First-principles data

FeCo₂Ni (space group C2/m, no. 12) was studied in PBEsol, where its formation energy per atom equals 0.06 eV/atom.

CoPtNi (space group Imm2) (+1.5% uniaxial strain along [100], other dimensions held) was studied in EAM (force field), where its strain energy per atom equals 2.414 meV per atom and its stress along the uniaxial loading direction (positive for tension) equals 4.207 GPa.

Experiment gives FeCo (Pm-3m) a volume of 11.66 Å³/atom (diffraction). Within PBE+rVV10L, CsCl-type FeCo is found to have a mean atomic volume of 11.4 Å³ per atom.

HfVTiN₃ (space group P3m1, no. 156) (on the lattice of HfZrTiN3) was studied in PBEsol, where its average nearest-neighbor distance ⟨dNN⟩ equals 2.195 angstrom and its average nearest-neighbor distance at the 6-coordinate V site equals 2.184 angstrom.

ScTaO₄ (space group P2₁/c, no. 14) was studied in r2SCAN, where its formation energy per atom equals -3.48 eV/atom.

Within PET-OMAD-S (machine-learned potential), Pb₂SnSe₃ (space group P3̄m1, no. 164) (at 2 GPa) (remark: without LO-TO splitting) is found to have a highest Γ-point phonon frequency of 150 1/cm.

InGaAlSb3 (space group P3m1) (-3.6% biaxial strain in the (0001) plane) was studied in PET-OMat-S+D3(BJ) (machine-learned potential), where its mean atomic volume equals 29.4 Å³ per atom.

Within HSE06@PBE, B12PbSn (space group P4/mmm) is found to have a theoretical Eg^dir of 1.351 eV.

Measurements on Ti (Im-3m) find a bulk modulus of 89.6 GPa (β, adiabatic, just above the transformation temperature to the β-phase). body-centered cubic Ti was studied in r²SCAN+rVV10, where its incompressibility equals 102 GPa.

Pb₄SSeTe₂ (space group P2/m, no. 10) was studied in PET-OMat-S (machine-learned potential), where its Voigt–Reuss–Hill shear modulus equals 21.60 GPa, its Hill Young's modulus EH equals 55.51 GPa, its Hill-averaged Poisson ratio equals 0.285, its polycrystalline longitudinal elastic wave velocity vl equals 3.038 km s⁻¹, its S-wave velocity of the polycrystalline material equals 1.666 km s⁻¹ and its Debye temperature from elastic constants equals 174.4 K.

Within vdW-DF-C09, CdZnSe₂ (space group R3̄m, no. 166) (remark: doubtful: it includes the strain energy of another functional's geometry) is found to have a formation energy per atom of -0.47 eV/atom.

RuMn₃O₈ (space group Pm, no. 6) (+0.8% uniaxial strain along [100]) was studied in PBE (remark: not the ground state; doubtful), where its average DOS within approximately ±0.4 eV of the Fermi level equals 0.232 states/eV per atom, its spin polarization around the Fermi energy equals 35.03 %, its highest spin magnetic moment among all atomic sites equals 2.784 μ_B, its strain energy per atom equals 0.060 meV per atom and its stress along the uniaxial loading direction (positive for tension) equals 0.397 GPa.

Sr3HfTiO7 (space group I4mm) (+1.2% uniaxial strain along [100]) was studied in PBEsol, where its strain energy per atom equals 1.501 meV per atom and its stress along the uniaxial loading direction (positive for tension) equals 3.086 GPa.

Within GFN1-xTB (tight binding), SnSi₅Ge₆ (space group Cm, no. 8) (+2.4% uniaxial strain along [100]) is found to have a strain energy per atom of 4.568 meV per atom and a stress along the uniaxial loading direction (positive for tension) of 2.532 GPa.

Within PBEsol, MnSe (space group Cmc21) (+1% uniaxial strain along [010]) is found to have a magnetic moment of 0.00 Bohr magnetons per atom.

Nb2CGa MAX phase (space group P63/mmc) was studied in WC, where its average DOS within approximately ±0.2 eV of the Fermi level equals 0.441 states/eV per atom.